Computed values

Q: What does GGA-PBEsol give for Ti$_{2}$Se in P6$_{3}$/mmc, hexagonal (-3.6% biaxial strain in (0001), no Poisson relaxation)?
A: The calculated band gap is 0.00 eV.

Q: What does HSE give for CaZrBi$_{2}$ in R$\bar{3}$m, rhombohedral (under uniaxial strain of +2.4% in the [1$\bar{1}$00] direction)?
A: The average volume per atom is 30.1 A^3/atom.

Task: estimate the TM result for delafossite PdCoO$_{2}$ in R$\bar{3}$m, rhombohedral (at a pressure of 10 GPa).
Answer: calculated band gap 0.00 eV
Experiment gives PdCoO2 (R-3m) at ambient pressure a band gap of 0 eV (a metal, no gap).

Task: estimate the rMS-RPBEl result for Al$_{2}$BP$_{3}$ in Imm2, orthorhombic.
Answer: calculated band gap 1.21 eV

Task: estimate the MACE-MPA-0 (machine-learned potential) result for Sb$_{3}$O$_{4}$Br in P4/mmm, tetragonal.
Answer: frequency of the lowest Γ-point optical mode (negative values denote imaginary frequencies) -40.19 cm⁻¹

Q: What does mBJ give for CsZnAs in C2/m (at 2 GPa)?
A: The calculated band gap is 1.74 eV.

Task: estimate the HSE result for Ta$_{5}$Fe in P4/mmm, tetragonal ((100)-plane biaxial strain: +2.4%).
Answer: calculated band gap 0.00 eV

Q: What does MACE-MPA-0 (machine-learned potential) give for LuNbAl$_{4}$ in F$\bar{4}$3m, cubic?
A: The average volume per atom is 17.5 A^3/atom.

Q: What does r²SCAN give for ScZrZn$_{2}$ in Amm2, orthorhombic?
A: The average volume per atom is 18.8 A^3/atom.

Q: What does r²SCAN give for ZnHg$_{3}$Te$_{4}$ in P$\bar{4}$3m, cubic?
A: The frequency of the lowest Γ-point optical mode (negative values denote imaginary frequencies) is 16.57 cm⁻¹.

Task: estimate the r²SCAN result for Nb$_{5}$Cr in Cmmm, orthorhombic (at a pressure of 15 GPa).
Answer: longest Cr bond length in the first coordination shell 2.781 angstrom and volume change -7.005 %

Task: estimate the PET-OMat-S+D3(BJ) (machine-learned potential) result for HfSe$_{2}$I$_{2}$ in C2/m, monoclinic.
Answer: average volume per atom 30.8 A^3/atom

Task: estimate the OFR2 result for CuAlSe$_{2}$ in Pm, monoclinic (at a pressure of 0.5 GPa).
Answer: calculated band gap 1.05 eV
In the lab, CuAlSe2 (I-42d) at ambient pressure shows a band gap of 2.72 eV (298 K, direct).

Task: estimate the r²SCAN result for Pt$_{2}$Sn in I4/mmm, tetragonal.
Answer: ρ(300 K) 4.6 μΩ-cm

Q: What does r²SCAN give for In4AlGaP2Sb4 in P1?
A: The directionally averaged hole effective mass (harmonic mean) is 0.090 m_e, the highest Γ-point phonon frequency of the simulation cell is 407.1 cm⁻¹ and the E$_{mix}$ (ref. In$_{2}$AlPSb$_{2}$ and In$_{2}$GaPSb$_{2}$, both Cm) is 0.337 meV/atom.

Task: estimate the GFN1-xTB (tight binding) result for Al$_{4}$NP$_{3}$ in P$\bar{4}$m2, tetragonal.
Answer: Hill-averaged shear modulus G$_{H}$ 35.73 GPa, VRH-averaged elastic modulus E 92.25 GPa, C11 132.9 GPa, C12 39.04 GPa, C13 54.62 GPa and C33 101.1 GPa

Task: estimate the r²SCAN result for Al$_{2}$BN$_{2}$P in Imm2, orthorhombic.
Answer: directionally averaged hole effective mass (harmonic mean) 0.450 m_e

Task: estimate the PBEsol+DMFT result for anti-rutile Ti$_{2}$N.
Answer: max. long-lived d moment (PM state) 0.098 Bohr magnetons, largest instantaneous d-shell moment m$_{inst}$ 1.562 Bohr magnetons and mass enhancement factor 1.185

Task: estimate the rev-vdW-DF2 result for Zr$_{2}$S$_{4}$Br$_{3}$Cl in P1, triclinic.
Answer: directionally averaged hole effective mass (harmonic mean) 1.789 m_e

Q: What does vdW-DF3-opt1 give for CsMgI3 in P63/mmc?
A: The frequency of the lowest Γ-point optical mode (negative values denote imaginary frequencies) is 20.06 cm⁻¹.

Task: estimate the r²SCAN result for Zn$_{2}$SnSe$_{4}$ in I$\bar{4}$, tetragonal (remark: without LO-TO splitting).
Answer: highest-frequency Γ mode without LO–TO splitting 242 cm⁻¹

Task: estimate the r²SCAN result for Ti$_{2}$HfN$_{3}$ in Immm, orthorhombic (keeping the Ti$_{2}$NbN$_{3}$ lattice).
Answer: λ 0.731 and electron mean free path at 300 K 3.891 nm

Q: What does r2SCANh give for GaAl3N3P in Amm2 (-1% uniaxial strain along [010])?
A: The calculated band gap is 0.52 eV.

Q: What does r²SCAN give for Sc$_{2}$ZrPdPt$_{2}$ in C2/c, monoclinic ((001)-plane biaxial strain: +2%)?
A: The D(E) averaged from about 0.4 eV below to about 0.4 eV above E$_{F}$ is 0.483 states/eV per atom, the E$_{strain}$ is 10.70 meV/atom and the mean biaxial stress (tension positive) is 4.502 GPa.